Simulation summary

formula	symmetry	system	functional	remark	result	measured
Ga₃Ge₂	P4/mbm, no. 127	using the Hf₃Ge₂ cell parameters	MS2	doubtful	near-Fermi-level density of states (DOS, window half-width ≈ 0.2 eV) 0.479 states/eV per atom	-
MgZnO₂	P4/mmm, no. 123	biaxial ε∥ = +1.5%, (001) plane	HSE06@PBE	-	calculated bandgap 3.3 eV	Mg0.5Zn0.5O (alloy): band gap 4.5 eV (film)
antifluorite K₂PtCl₆	-	-	r2SCAN	-	average volume per atom 26 Å^3/atom	volume 25.28 Å³/atom (120 K, diffraction)
AgFeNiAl	F4̄3m, no. 216	using the RuFeNiAl cell parameters	PBE	-	near-Fermi-level density of states (DOS, window half-width ≈ 0.2 eV) 0.741 states/eV per atom; average Fermi velocity 3.531 10⁵ m/s; electron spin polarization in an energy window around EF -54.17 %; largest local magnetic moment (spin contribution) 2.765 μ_B	-
Na₃OCl	Pm3̄m, no. 221	biaxial ε∥ = -2%, (001) plane	LDA	-	average volume per atom 16 Å^3/atom	unstrained Na3OCl (Pm-3m): volume 18.18 Å³/atom (diffraction)
NbZr₂O₆	Immm, no. 71	-	LAK	-	average volume per atom 11 Å^3/atom	-
In₂GaAlAs₄	Pm, no. 6	-	PBEsol	-	average distance from the As site to its 4 nearest neighbors 2.546 Å	-
HfPtTe₄	P2/m, no. 10	-	PBE+D3(BJ)	-	average volume per atom 27 Å^3/atom	-
Ru₂GeSi	P2₁, no. 4	uniaxial [010] strain of -0.75%	PET-OMat-S (machine-learned potential)	-	frequency of the lowest Γ-point optical mode (negative values denote imaginary frequencies) 123.6 cm-1	-
NbTaC₂	P4/mmm, no. 123	-	PET-OMAD-S (machine-learned potential)	-	bulk modulus K 290 GPa	-
PtSeTe	-	sheet	HSE06	doubtful	ionization potential 6.0 eV	-
Al₂CS	R3m, no. 160	-	WC	-	conduction-band effective mass 0.33 m_0	-
TaNbSe₅	P2/m, no. 10	-	MACE-MPA-0 (machine-learned potential)	-	Hill-averaged shear modulus GH 5.82 GPa; VRH Young's modulus 12.81 GPa	-
In₃AlN₄	Pm, no. 6	(001)-plane biaxial strain: +3%, cell clamped out of plane	GFN1-xTB (tight binding)	-	strain-induced change in total energy 15.67 meV atom⁻¹; mean in-plane normal stress in the tension-positive convention 4.898 GPa	-
CdS	P3₂21, no. 154	-	LDA (VWN)	-	calculated bandgap 0.7 eV	CdS (phase not stated): band gap 2.4 eV (bulk macrocrystals)
AlB₅N₄P₂	Amm2, no. 38	-	MACE-MPA-0+D3(BJ) (machine-learned potential)	without LO-TO splitting	highest-frequency Γ mode without LO–TO splitting 1397 cm-1	-